Calculated properties

Task: estimate the r2SCAN+rVV10 result for KInI₂ (P4/mmm, No. 123).
Answer: calculated smallest direct band-gap energy E_g,dir 1.59 eV and calculated electronic band gap E_g with SOC included 1.51 eV

Task: estimate the HSE06 result for Eu₂Be₂GeO₇ (P4̄2₁m, No. 113).
Answer: calculated smallest direct band-gap energy E_g,dir 3.35 eV

Task: estimate the HSE06 result for RbGe₃P₃ (Pmc2₁, No. 26).
Answer: calculated smallest direct band-gap energy E_g,dir 2.13 eV and calculated electronic band gap E_g with SOC included 1.77 eV

Task: estimate the GW (G0W0@r2SCAN) result for BaAl₂Sb₂O₇ (R32, No. 155).
Answer: calculated smallest direct band-gap energy E_g,dir 5.94 eV, QP renormalization factor Z_VBM 0.80, CBM quasiparticle weight Z 0.83, calculated electronic band gap E_g with SOC included 5.68 eV and calculated smallest same-k valence-to-conduction gap with SOC 5.93 eV

Task: estimate the HSE06 result for CsSrNbSe4 (P21/m).
Answer: calculated smallest direct band-gap energy E_g,dir 2.53 eV and calculated electronic band gap E_g with SOC included 2.44 eV

Q: What does HSE06 give for CaTi₂O₅ (C2, No. 5)?
A: The calculated smallest direct band-gap energy E_g,dir is 4.30 eV and the calculated electronic band gap E_g with SOC included is 3.61 eV.

Q: What does HSE06 give for Rb₃YAc₂S₆ (C2/m, No. 12)?
A: The calculated smallest direct band-gap energy E_g,dir is 3.73 eV, the calculated electronic band gap E_g with SOC included is 3.52 eV and the calculated smallest same-k valence-to-conduction gap with SOC is 3.66 eV.

Q: What does r²SCAN give for CuBC₄N₄ (copper(I) tetracyanoborate) (P4̄3m, No. 215)?
A: The calculated smallest direct band-gap energy E_g,dir is 3.59 eV.

Q: What does HSE06 give for HfCoRuGa (F-43m)?
A: The calculated smallest direct band-gap energy E_g,dir is 0.16 eV, the calculated electronic band gap E_g with SOC included is 0.15 eV and the calculated smallest same-k valence-to-conduction gap with SOC is 0.15 eV.

Task: estimate the HSE06 result for Pb₂HoAl₃O₈ (Pn3̄m, No. 224) (remark: 4f levels left out).
Answer: calculated smallest direct band-gap energy E_g,dir 4.39 eV

Q: What does HSE06 give for Hf3Pd4Bi2Sb2 (I-42m)?
A: The calculated smallest direct band-gap energy E_g,dir is 1.20 eV, the calculated electronic band gap E_g with SOC included is 0.46 eV and the calculated smallest same-k valence-to-conduction gap with SOC is 1.15 eV.

Q: What does HSE06 give for Ra₃Ir₂H₁₂ (P3̄m1, No. 164)?
A: The calculated smallest direct band-gap energy E_g,dir is 4.39 eV, the calculated electronic band gap E_g with SOC included is 4.05 eV and the calculated smallest same-k valence-to-conduction gap with SOC is 4.05 eV.

Q: What does HSE06 give for Sr3Pm2PuN6 (C2/m) (remark: 4f levels left out)?
A: The calculated smallest direct band-gap energy E_g,dir is 1.54 eV.

Task: estimate the r²SCAN result for RbLiZrS3 (Cmcm).
Answer: calculated smallest direct band-gap energy E_g,dir 1.92 eV

Task: estimate the r²SCAN result for Rb₂NaZn₂F₇ (I4/mmm, No. 139).
Answer: calculated smallest direct band-gap energy E_g,dir 6.09 eV

Q: What does HSE06 give for CoMnSc2O6 (P21/c)?
A: The calculated smallest direct band-gap energy E_g,dir is 3.02 eV.

Q: What does HSE06 give for B6P (R-3m)?
A: The calculated smallest direct band-gap energy E_g,dir is 3.48 eV and the calculated electronic band gap E_g with SOC included is 3.22 eV.
In experiments on it, the band gap is 3.35 eV.

Task: estimate the HSE06 result for C₁₀H₈Cl₂N₂S₂Sn (C2/c, No. 15).
Answer: calculated smallest direct band-gap energy E_g,dir 3.47 eV, calculated electronic band gap E_g with SOC included 3.46 eV and calculated smallest same-k valence-to-conduction gap with SOC 3.47 eV

Task: estimate the HSE06 result for RbY₅Se₈ (C2/m, No. 12).
Answer: calculated smallest direct band-gap energy E_g,dir 2.59 eV, calculated electronic band gap E_g with SOC included 2.35 eV and calculated smallest same-k valence-to-conduction gap with SOC 2.51 eV

Q: What does HSE06 give for C₂₂H₃₂CuF₂N₄O₆ (P1̄, No. 2)?
A: The calculated smallest direct band-gap energy E_g,dir is 4.33 eV.

Task: estimate the HSE06 result for LiYPdGe (F4̄3m, No. 216).
Answer: calculated smallest direct band-gap energy E_g,dir 1.09 eV and calculated electronic band gap E_g with SOC included 0.60 eV

Task: estimate the HSE06 result for C₁₅H₁₂BF₄N₃O (P1̄, No. 2).
Answer: calculated smallest direct band-gap energy E_g,dir 2.79 eV and calculated electronic band gap E_g with SOC included 2.74 eV

Q: What does HSE06 give for CsKIn₂Cl₄ (P2/m, No. 10)?
A: The calculated smallest direct band-gap energy E_g,dir is 3.35 eV and the calculated electronic band gap E_g with SOC included is 3.13 eV.

Q: What does HSE06 give for Na₂Ni₅O₁₀ (P1̄, No. 2)?
A: The calculated smallest direct band-gap energy E_g,dir is 1.97 eV.

Q: What does HSE06 give for Cs₂NaNdI₆ (Fm3̄m, No. 225) (remark: 4f levels left out)?
A: The calculated smallest direct band-gap energy E_g,dir is 4.03 eV, the calculated electronic band gap E_g with SOC included is 3.79 eV and the calculated smallest same-k valence-to-conduction gap with SOC is 3.79 eV.

Task: estimate the HSE06 result for Ga₂UBr₈ (C2/m, No. 12).
Answer: calculated smallest direct band-gap energy E_g,dir 2.51 eV

Q: What does HSE06 give for K₃IrO₄ (I4/mmm, No. 139)?
A: The calculated smallest direct band-gap energy E_g,dir is 1.57 eV.

Q: What does HSE06 give for SrS2 (Immm)?
A: The calculated smallest direct band-gap energy E_g,dir is 2.65 eV and the calculated electronic band gap E_g with SOC included is 1.58 eV.
Experimentally, SrS2 (C2/c) has a band gap of 2.47 eV (nanostructure, diffuse reflectance).

Q: What does HSE06 give for anhydrous copper nitroprusside (CuFe(NO)(CN)₅)?
A: The calculated smallest direct band-gap energy E_g,dir is 3.93 eV.

Q: What does HSE06 give for Rb₃Bi₃ZrS₈ (R3̄m, No. 166)?
A: The calculated smallest direct band-gap energy E_g,dir is 2.77 eV, the calculated electronic band gap E_g with SOC included is 1.86 eV and the calculated smallest same-k valence-to-conduction gap with SOC is 2.23 eV.

Task: estimate the GW (G0W0@r2SCAN) result for 19H-carborundum (P3m1, No. 156).
Answer: calculated smallest direct band-gap energy E_g,dir 4.48 eV, QP renormalization factor Z_VBM 0.80 and CBM quasiparticle weight Z 0.83
Experimentally, SiC (cubic, F-43m) has a smallest direct gap of 6.0 eV (300 K).

Task: estimate the HSE06 result for KLi₂CeI₆ (R3, No. 146).
Answer: calculated smallest direct band-gap energy E_g,dir 4.17 eV